Si3H, sheet, with Br for the outermost H by DFT-PBE -> mean distance to the closest neighbouring atom 2.308 Å, out-of-plane distance between the outermost atoms 11.57 Å, dNN between a substituted site and the rest of the film 2.249 Å
K2Ag2TiTe4 (P42/mcm) by PET-OMat-S+D3(BJ) (machine-learned potential) -> volume 31.1 Å³ per atom
RuNiGeSi (P21), (001) facet, 9.4 Å film by DFT-PBEsol -> mean distance to the closest neighbouring atom 2.355 Å, geometric slab thickness excluding atomic radii 8.523 Å, minimum interatomic distance 2.271 Å
B33 HfNi (Cmcm), (001) facet, 6.1 Å film by DFT-PBE -> surface energy 2.04 J m-2
Hf3N2O3 (Cmcm), Y_Hf (next to 2 N and 4 O), 1 in 12 by DFT-PBEsol -> lattice parameter along the a axis 4.020 Å, lattice parameter b 10.53 Å, c lattice constant 10.61 Å, average distance from the dopant site to its 6 nearest neighbors 2.242 Å, volume change per atom 1.570 %
YSeH (P-6m2) by DFT-PBEsol -> calculated largest spacing between adjacent energy levels near the Fermi level 1.419 eV, calculated electronic gap between occupied and empty levels 1.419 eV
ordered Sn0.75Ge0.25Se (Cm), free-standing 2D crystal, 2 layers by DFT-HSE06 -> calculated bandgap energy 0.48 eV
BiSbNb2Cl16 (C2) by DFT-PBE (remark: doubtful: it includes the strain energy of another functional's geometry) -> formation energy per atom -1.14 eV/atom
CdIn (P4/nmm), (110) facet, 6.7 Å film by PBE+D3 -> E_vac − EF 4.07 eV
AlVO4 (I-4m2), (100) facet, 7.4 Å film by DFT-PBE -> IP 8.02 eV
Na3OCl (Pm-3m), S_Cl, 1 in 8 by DFT-PBEsol -> ΔE_sub 2.52 eV
Al2ScInN4 (R3m), Ge_In, 1 in 4 by DFT-PBEsol -> lattice parameter along the a axis 3.038 Å, c lattice constant 29.92 Å, average distance from the dopant site to its 6 nearest neighbors 2.187 Å, volume change per atom -1.413 %
Pt2Mo-type MoNi2 (Immm), (001) facet, 15.2 Å film by DFT-PBE -> E_vac − EF 5.11 eV
SnHf2SiO8 (Imm2) by SevenNet-l3i5 (machine-learned potential) -> vt (polycrystal) 3.497 km s⁻¹, Debye temperature from elastic constants 515.5 K
gamma-CuTi-type TiAg, (100) facet, 7.2 Å film by DFT (LDA) -> E_vac − EF 3.98 eV
marcasite FeTe2 (Pnnm) by PET-OMat-S (machine-learned potential) -> volume 21.3 Å³ per atom; vs experiment: volume 21.44 Å³/atom (diffraction)